r2SCAN predicts that PbO2 in P-3m1 has a computed least direct gap of 0.95 eV.

HSE06 gives rhombohedral La1 S3 Y1 in R3c a computed least direct gap of 3.72 eV. Experimentally, La1 S3 Y1 (P21/m) has a band gap of 2.0 eV (at an unstated temperature).